First-principles data

1. hexagonal Ga2SbBN4 (P-6m2, #187): DFT-PBEsol D(E) averaged from about 0.2 eV below to about 0.2 eV above E_F 0.236 states/eV per atom
2. Sc2Ge2Se5 (P-3m1): DFT (LDA) cell volume per atom 22.0 Å^3/atom
3. tetragonal Cu2AlN2I (I-4m2, #119): DFT-PBE cell volume per atom 13.9 Å^3/atom
4. cubic SrTiO3: GW (G₀W₀@PBE) calculated E_g^dir 3.576 eV; vs experimental value: smallest direct gap = 3.75 eV (cubic perovskite)
5. hexagonal CuIr (P-6m2, #187): DFT-PBEsol elastic constant C33 395.2 GPa, elastic constant C44 61.91 GPa, directionally averaged bare plasma frequency 6.095 eV, bare in-plane plasma frequency ω_p,ab 6.758 eV, directionally averaged resistivity–mean free path product 6.307 10⁻¹⁶ Ω m², ρλ figure of merit for basal-plane transport 5.843 10⁻¹⁶ Ω m²
6. hexagonal diamond (C): PET-OMAD-S (machine-learned potential) (remark: without LO-TO splitting) highest-frequency Γ mode without LO–TO splitting 1281 cm-1; vs experimental value: C (diamond, Fd-3m): highest zone-centre phonon = 1333 cm⁻¹ (single crystal, confocal micro-Raman)
7. hexagonal Ir (P6_3/mmc, #194): PW91 cell volume per atom 14.6 Å^3/atom; vs experimental value: Ir (Fm-3m): volume = 14.15 Å³/atom (diffraction)
8. monoclinic AlGaV2Se8 (C2, #5), +1.5% biaxial strain in the (001) plane, other dimensions held: r2SCAN+D3(BJ)-ATM calculated E_g^dir 0.399 eV
9. cubic Sr2CoWS6 (Fm-3m, #225): DFT-PBE cell volume per atom 20.8 Å^3/atom
10. monoclinic LiZn2O3 (C2/c, #15), -0.8% uniaxial strain along [010]: DFT-PBEsol cell volume per atom 9.1 Å^3/atom
11. tetragonal SnPbSi6 (P-42m, #111): SevenNet-l3i5 (machine-learned potential) heat of formation 0.26 eV atom⁻¹
12. monoclinic TiNb5W2C4 (Pm, #6), -0.8% uniaxial strain along [001]: PET-MAD-S 1.6 (machine-learned potential) total energy per atom referenced to zero strain 0.824 meV atom⁻¹, uniaxial stress σ (positive in tension) -2.351 GPa